First-principles data

SCAN0 predicts that Bi on the As site (next to 4 Ga) in In$_2$Ga$_2$BAs$_5$ (I$\bar{4}$m2, tetragonal) (site fraction 1/25) has a theoretical largest spacing between adjacent energy levels near the Fermi level of 1.275 eV and a theoretical E$_{gap}$ (HOMO-LUMO) of 1.275 eV. HSE06 gives a neutral O interstitial in Ba3Ti2SnO9 (Cmm2) (30-atom cell) a theoretical largest spacing between adjacent energy levels near the Fermi level of 4.035 eV and a theoretical E$_{gap}$ (HOMO-LUMO) of 4.035 eV. DSH gives ordered Cd$_{0.125}$Zn$_{0.875}$Te (P3m1, trigonal) a theoretical largest spacing between adjacent energy levels near the Fermi level of 2.288 eV and a theoretical E$_{gap}$ (HOMO-LUMO) of 2.288 eV. r2SCAN predicts that S substituting for Te (next to 1 La, 3 Na and 2 Sb) in Na2LaSbTe4 (P2/m) (1 in 16) has a theoretical largest spacing between adjacent energy levels near the Fermi level of 1.106 eV and a theoretical E$_{gap}$ (HOMO-LUMO) of 1.106 eV. PBEsol predicts that N substituting for O in LuAlB2O6 (R-3) (1 in 24) has a theoretical largest spacing between adjacent energy levels near the Fermi level of 4.038 eV and a theoretical E$_{gap}$ (HOMO-LUMO) of 1.170 eV. DD-r2SCANH predicts that a neutral vacancy on the Pd sublattice in Cs$_2$PdTe$_2$ (Pbam, orthorhombic) (simulation box of 30 atoms) has a theoretical largest spacing between adjacent energy levels near the Fermi level of 0.747 eV and a theoretical E$_{gap}$ (HOMO-LUMO) of 0.437 eV. M06-SX predicts that a neutral vacancy on the Br sublattice (3-fold site) in KAuBr$_6$ (P$\bar{1}$, triclinic) (simulation box of 32 atoms) has a theoretical largest spacing between adjacent energy levels near the Fermi level of 1.945 eV, a theoretical E$_{gap}$ (HOMO-LUMO) of 1.945 eV, a total spin moment m$_s$ of the cell of 1 μB and a largest on-site spin moment of 0.351 μB. HSE06 gives a neutral Ag-on-Y antisite defect (next to 4 Se and 2 Te) in YAgSeTe (Cmm2, orthorhombic) (simulation box of 32 atoms) a theoretical largest spacing between adjacent energy levels near the Fermi level of 1.225 eV and a theoretical E$_{gap}$ (HOMO-LUMO) of 0.000 eV. r2SCAN+rVV10 gives ordered W$_{0.5}$Mo$_{0.5}$Se$_{1.5}$Te$_{0.5}$ (P$\bar{3}$m1, trigonal) a theoretical largest spacing between adjacent energy levels near the Fermi level of 0.853 eV and a theoretical E$_{gap}$ (HOMO-LUMO) of 0.853 eV. HSE06 predicts that a neutral vacancy on the Zn sublattice (site 4 of 6) in ordered ZnS$_{0.125}$Se$_{0.875}$ (P1, triclinic) (simulation box of 32 atoms) (remark: doubtful: the moment doesn't fit the electron count, so bands are partly filled on this k-mesh) has a theoretical largest spacing between adjacent energy levels near the Fermi level of 2.288 eV, a theoretical E$_{gap}$ (HOMO-LUMO) of 0.000 eV, a total spin moment m$_s$ of the cell of 0.765 μB and a largest on-site spin moment of 0.262 μB. PBEsol0 gives neutral O at an interstitial site in Ga$_7$As$_5$Sb$_2$ (P1, triclinic) (simulation box of 28 atoms) a theoretical largest spacing between adjacent energy levels near the Fermi level of 1.467 eV and a theoretical E$_{gap}$ (HOMO-LUMO) of 1.467 eV. DSH predicts that Ca substituting for Ba in Ba2SrS3 (P-3m1) (1 in 18) has a theoretical largest spacing between adjacent energy levels near the Fermi level of 4.056 eV and a theoretical E$_{gap}$ (HOMO-LUMO) of 4.056 eV. GFN1-xTB (tight binding) gives β-Si$_3$N$_4$ a theoretical largest spacing between adjacent energy levels near the Fermi level of 4.864 eV and a theoretical E$_{gap}$ (HOMO-LUMO) of 4.864 eV. Experimentally, Si3N4 (amorphous) has a band gap of 5.0 eV (approximate value). LDA gives Mg$_2$AgInS$_4$ (I$\bar{4}$2m, tetragonal) a theoretical largest spacing between adjacent energy levels near the Fermi level of 1.649 eV and a theoretical E$_{gap}$ (HOMO-LUMO) of 1.649 eV. HSE06 gives a two-dimensional structure of InAlS$_3$ a theoretical largest spacing between adjacent energy levels near the Fermi level of 3.264 eV and a theoretical E$_{gap}$ (HOMO-LUMO) of 3.264 eV. DD-r2SCANH predicts that S on the O site (next to 1 Ti) in tetragonal BaTiO$_3$ (x_S = 16.7%) (remark: doubtful: the cell's symmetry or starting geometry may have kept it from a lower structure) has a theoretical largest spacing between adjacent energy levels near the Fermi level of 1.711 eV and a theoretical E$_{gap}$ (HOMO-LUMO) of 1.711 eV. In experiments on undoped BaTiO3 (tetragonal, P4mm), the band gap is 3.2 eV (approximate). evGW@r2SCAN predicts that ordered Cd$_{0.25}$Hg$_{0.75}$S (Pmn2$_1$, orthorhombic) has a theoretical largest spacing between adjacent energy levels near the Fermi level of 0.394 eV and a theoretical E$_{gap}$ (HOMO-LUMO) of 0.394 eV. r2SCAN gives In$_2$Ga$_2$SnO$_8$ (P$\bar{1}$, triclinic) a theoretical largest spacing between adjacent energy levels near the Fermi level of 2.248 eV and a theoretical E$_{gap}$ (HOMO-LUMO) of 2.248 eV. r2SCANh predicts that beta-InSe has a theoretical largest spacing between adjacent energy levels near the Fermi level of 1.377 eV and a theoretical E$_{gap}$ (HOMO-LUMO) of 1.377 eV. When it is measured, the band gap is 1.34 eV (as the energy of the lowest free exciton, at 17 K, by optical absorption, on a single crystal). HSE06 gives Sb substituting for Ge (site 7 of 7) in SnSi6Ge7 (Cm) (1 in 21) a theoretical largest spacing between adjacent energy levels near the Fermi level of 0.802 eV and a theoretical E$_{gap}$ (HOMO-LUMO) of 0.000 eV. WC predicts that Cs on the Ba site (6-fold site) in Ba$_3$SeO$_6$ (R$\bar{3}$, rhombohedral) (site fraction 1/9) has a theoretical largest spacing between adjacent energy levels near the Fermi level of 2.721 eV and a theoretical E$_{gap}$ (HOMO-LUMO) of 0.000 eV. HSE06 gives a neutral vacancy on the Cs sublattice in Cs$_2$KRhCl$_6$ (Fm$\bar{3}$m, cubic) (simulation box of 40 atoms) a theoretical largest spacing between adjacent energy levels near the Fermi level of 2.980 eV, a theoretical E$_{gap}$ (HOMO-LUMO) of 0.000 eV, a total spin moment m$_s$ of the cell of 1 μB and a largest on-site spin moment of 0.158 μB. HISS predicts that Cl on the F site in LaCrF$_6$ (Fm$\bar{3}$m, cubic) (site fraction 1/24) has a theoretical largest spacing between adjacent energy levels near the Fermi level of 6.573 eV, a theoretical E$_{gap}$ (HOMO-LUMO) of 6.573 eV, a total spin moment m$_s$ of the cell of 12 μB and a largest on-site spin moment of 2.582 μB. PBEsol predicts that a neutral vacancy on the Sc sublattice (site 2 of 2) in Sc$_2$ZnVO$_6$ (P1, triclinic) (simulation box of 30 atoms) has a theoretical largest spacing between adjacent energy levels near the Fermi level of 2.020 eV and a theoretical E$_{gap}$ (HOMO-LUMO) of 2.020 eV. HSE06 gives As on the S site (site 2 of 2) in ordered AgBS$_{1.5}$Se$_{0.5}$ (C2, monoclinic) (site fraction 1/12) a theoretical largest spacing between adjacent energy levels near the Fermi level of 1.312 eV, a theoretical E$_{gap}$ (HOMO-LUMO) of 0.773 eV, a total spin moment m$_s$ of the cell of 1 μB and a largest on-site spin moment of 0.308 μB. HSE06 predicts that Bi on the Sn site in Cu$_2$CdSnS$_2$Se$_2$ (Fmm2, orthorhombic) (site fraction 1/4) (remark: doubtful: a hybrid seldom loses a moment, so this one has probably kept a false state from its start) has a theoretical largest spacing between adjacent energy levels near the Fermi level of 0.653 eV, a theoretical E$_{gap}$ (HOMO-LUMO) of 0.000 eV, a total spin moment m$_s$ of the cell of 0.000 μB and a largest on-site spin moment of 0.000 μB. r2SCANh predicts that a neutral S-on-Si antisite defect in Ba$_2$SiS$_4$ (P2$_1$/m, monoclinic) (simulation box of 28 atoms) has a theoretical largest spacing between adjacent energy levels near the Fermi level of 2.047 eV and a theoretical E$_{gap}$ (HOMO-LUMO) of 2.047 eV. HSE06 predicts that a neutral Te vacancy in KBiSTe (R3m) (28-atom cell) has a theoretical largest spacing between adjacent energy levels near the Fermi level of 1.738 eV and a theoretical E$_{gap}$ (HOMO-LUMO) of 1.738 eV. HSE06+D3(BJ) gives ordered Hf$_{0.75}$Zr$_{0.25}$S$_{1.25}$Se$_{0.75}$ (P3m1, trigonal) a theoretical largest spacing between adjacent energy levels near the Fermi level of 0.805 eV and a theoretical E$_{gap}$ (HOMO-LUMO) of 0.805 eV. PBE0 gives Mo on the S site in GaS (R$\bar{3}$m, rhombohedral) (site fraction 1/14) (remark: doubtful: the run may have ended in a false, metastable or unconverged electronic or spin state) a theoretical largest spacing between adjacent energy levels near the Fermi level of 1.469 eV and a theoretical E$_{gap}$ (HOMO-LUMO) of 0.000 eV. Measurements on GaS (3-layer polytype, R-3m) find a band gap of 2.55 eV (film, room-temperature photoluminescence). DSH predicts that Nb substituting for Cd in wurtzite CdSe (P63mc) (25% Nb) (remark: doubtful: the moment doesn't fit the electron count, so bands are partly filled on this k-mesh) has a theoretical largest spacing between adjacent energy levels near the Fermi level of 0.542 eV, a theoretical E$_{gap}$ (HOMO-LUMO) of 0.000 eV, a total spin moment m$_s$ of the cell of 2.25 μB and a largest on-site spin moment of 1.666 μB. In the lab, undoped CdSe (hexagonal, P63mc) shows a band gap of 1.75 eV. DD-r2SCANH predicts that ordered Mg$_{0.75}$Zn$_{0.25}$O (Imm2, orthorhombic) has a theoretical largest spacing between adjacent energy levels near the Fermi level of 5.949 eV and a theoretical E$_{gap}$ (HOMO-LUMO) of 5.949 eV.